Calculated properties

PBEsol run on Pd3In (Pm-3m), Nb substituting for In, 1 in 8 (remark: doubtful) finished: substitution energy = -0.98 eV
MS0 run on Ti2WMn3 (P4/mmm), Fe substituting for Mn (8-fold site), 16.7% Fe finished: net spin moment of the cell = 0.001 μB, largest spin moment on one atom = 0.007 μB
r2SCAN+rVV10 run on MoCo2Al (P4/mmm), neutral C interstitial, 32-atom cell finished: density of states within about 0.4 eV of the Fermi level = 0.599 states/eV per atom
MACE-MPA-0 (machine-learned potential) run on U2Rh2In (P4/mbm) finished: volume = 20.7 Å³ per atom
HSEsol run on lithium zirconate (Li₂ZrO₃) (Cmmm, no. 65), (100) facet, 4.2 Å film finished: calculated band gap = 5.68 eV; vs measured: bulk Li2ZrO3 (C2/c): smallest direct gap = 5.5 eV (powder, UV-vis diffuse reflectance)
AM05 run on CuMnSe₄Sn (Imma, no. 74), neutral Sn-on-Mn antisite defect (Sn_Mn), 28-atom cell, from the pure elements (remark: doubtful: it includes the strain energy of another functional's geometry) finished: formation energy = 0.34 eV
PET-OMAD-S (machine-learned potential) run on As₂CaNi₂Y (P-3m1, no. 164), neutral Ca vacancy (V_Ca), 24-atom cell, from the pure elements finished: formation energy = 3.55 eV
PBEsol run on Ir₂PdTi₃ (P4/mmm, no. 123), neutral Ir vacancy (V_Ir), 24-atom cell, from the pure elements finished: formation energy = 2.71 eV
LDA run on NiAu2 (C2/m), (001) surface, 6.7 Å film (remark: doubtful: it includes the strain energy of another functional's geometry) finished: surface energy = 1.83 J/m²
r2SCAN+rVV10 run on N₆Zn (C2, no. 5), F-for-N substitution (F_N) (site 4 of 8), 2.78% F finished: net spin moment of the cell = 2 μB, largest spin moment on one atom = 0.610 μB
r2SCAN run on PdNiAu2Sn6 (P21/c), (010) surface, 6.4 Å film finished: work function = 4.37 eV
AM05 run on Ni5Ge (Cmme), (110) surface, 6.0 Å film finished: magnetic moment = 0.22 μB per atom